Simulation summary

- Tl2Se2O7 in No. 15: r2SCAN+rVV10 computed E_g 3.19 eV
- RbLiScHfO3N in No. 51: r2SCAN+rVV10 computed E_g 2.95 eV
- B20 iron monosilicide: DFT-PBEsol computed E_g 0.13 eV; vs measured: band gap = 0.07 eV (cubic B20, single crystal, infrared reflectivity)
- ZrSn2O6 in No. 65: hybrid DFT (HSE06) computed E_g 3.40 eV
- LiGdHg7Cd7Te8Se8 in No. 1: r2SCAN+rVV10 computed E_g 0.42 eV
- InAl2As3 in No. 9: HSE06+D3 computed E_g 2.05 eV
- barium selenide in No. 194: hybrid DFT (HSE06) computed E_g 3.02 eV; vs measured: BaSe (phase not stated): band gap = 3.42 eV (2 K, indirect, X-Γ)
- InTaSe3 in No. 62: hybrid DFT (HSE06) computed E_g 0.41 eV